Calculated properties

Q: What does PBE give for ZrMoPd6 (Pmm2, no. 25)?
A: The formation energy is -0.42 eV/atom.

Q: What does PBEsol give for silicon(IV) oxide (SiO2) (P6222, no. 180) (-3% biaxial strain in the (10-10) plane)?
A: The theoretical smallest direct gap is 5.813 eV.
Experiment gives unstrained SiO2 (P42/mnm) an optical gap of 8.75 eV (single crystal, 290 K, optical absorption threshold).

Q: What does MACE-MPA-0 (machine-learned potential) give for NiInSn2 (P-6m2, no. 187) (remark: without LO-TO splitting)?
A: The highest zone-center phonon is 179 cm-1.

Q: What does PBE give for Ru3Co2Cu (Pm) (-1% uniaxial strain along [010])?
A: The density of states within about 0.2 eV of the Fermi level is 1.299 states/eV per atom, the spin polarisation near the Fermi level is -19.43 %, the largest spin moment on one atom is 1.380 μB, the energy relative to the unstrained cell is 1.101 meV/atom and the uniaxial stress, positive in tension is -2.844 GPa.